| Formula | Space group | Case | Method | Volume per atom [Å^3/atom] | experiment |
|---|---|---|---|---|---|
| L12 NbZn3 | Pm-3m | - | DFT-PBEsol | 15 | volume = 15.22 Å³/atom (diffraction) |
| LiNbO₃ | P4mm | - | SevenNet-l3i5+D3(BJ) (machine-learned potential) | 13 | LiNbO3 (R3c): volume = 10.55 Å³/atom (diffraction) |
| InYB₂N₄ | Pmm2 | - | DFT-PBE | 11 | - |
| Cu2PbO2 | C2/c | - | MACE-MPA-0 (machine-learned potential) | 16 | volume = 15.08 Å³/atom (diffraction) |
| ZrTaGe2 | Pmm2 | at 5 GPa | DFT-PBE | 18 | - |
| TaNbN₂ | Imm2 | - | PW91 | 11 | - |
| NaPd₃ | I4/mmm | - | DFT-PBEsol | 15 | - |
| LaLuAl₂O₆ | I4̄2m | (001)-plane biaxial strain: +1.5% | DFT-PBE | 11 | - |
| LiInO₂ | I4₁/amd | (001)-plane biaxial strain: +3% | r2SCAN+rVV10 | 11 | - |
| Cs₂HfMgBr₆ | P3̄m1 | - | RPBE | 37 | - |
| ZnPb₂WO₅ | P3m1 | - | rev-vdW-DF2 | 15 | - |
| B₂NP | Cmm2 | - | GFN1-xTB (tight binding) | 13 | - |
| InGaS₂ | P6̄m2 | - | r2SCAN+D3(BJ) | 24 | - |
| NiO | P4₂/mmc | uniaxially strained by +2% along [100] | DFT (r2SCAN) | 10 | unstrained NiO (Fm-3m): volume = 9.12 Å³/atom (diffraction) |
| In₂Ga₅As₇ | Cm | Cm chemical order, 33% hetero-pairs | PET-MAD-S 1.6 (machine-learned potential) | 24 | - |
| Ti3Sn | Cmcm | -1% uniaxial strain along [010] | DFT (LDA) | 17 | - |
| NaLiFe₂O₄ | Imma | - | PBE+U | 10 | - |
| KLaHfNbO6 | F-43m | at 3 GPa | PET-MAD-S 1.6 (machine-learned potential) | 13 | - |
| fluorite-type SnO2 | Fm-3m | - | DFT-PBE | 11 | SnO2 (P42/mnm): volume = 11.91 Å³/atom (diffraction) |
| Ba₂YInSe₅ | Cmc2₁ | (001)-plane biaxial strain: -0.5% | DFT-PBEsol | 29 | unstrained Ba2YInSe5 (Cmc21): volume = 29.37 Å³/atom (153 K, diffraction) |
| FeCo3 | Pm-3m | - | DFT (LDA) | 10 | - |
| Pb₂ZrTiO₆ | P4mm | - | SevenNet-l3i5+D3(BJ) (machine-learned potential) | 14 | - |
| FeOCl-type TiNBr | - | (001)-plane biaxial strain: +1.5% | r2SCAN+rVV10 | 19 | unstrained TiNBr (Pmmn): volume = 18.26 Å³/atom (diffraction) |
| B1 SiC | - | - | DFT (LDA) | 8 | SiC (R3m): volume = 10.33 Å³/atom (diffraction) |
| SnSi₇ | I4̄2m | - | DFT (r2SCAN) | 22 | - |
| zinc-blende ZnSe | F4̄3m | - | PBE+D3(BJ) | 23 | volume = 22.55 Å³/atom (diffraction) |
| Ca4P2O | I4/mmm | - | DFT-PBEsol | 21 | - |
| TiTa₂Al₉ | Fmmm | (001)-plane biaxial strain: +0.5% | EAM (force field) | 17 | - |
| luzonite AlGa3As4 | P-43m | - | PET-OMat-S (machine-learned potential) | 24 | - |
| Hf2Au | I4/mmm | -1.5% uniaxial strain along [100] | PET-OMat-S (machine-learned potential) | 20 | unstrained Hf2Au (I4/mmm): volume = 20.19 Å³/atom (diffraction) |
| WC-type VN | P-6m2 | - | DFT-PBE | 9 | VN (Fm-3m): volume = 8.79 Å³/atom (diffraction) |
| MnFeNi2 | Pmm2 | -1.2% uniaxial strain along [100] | MEAM (force field) | 12 | - |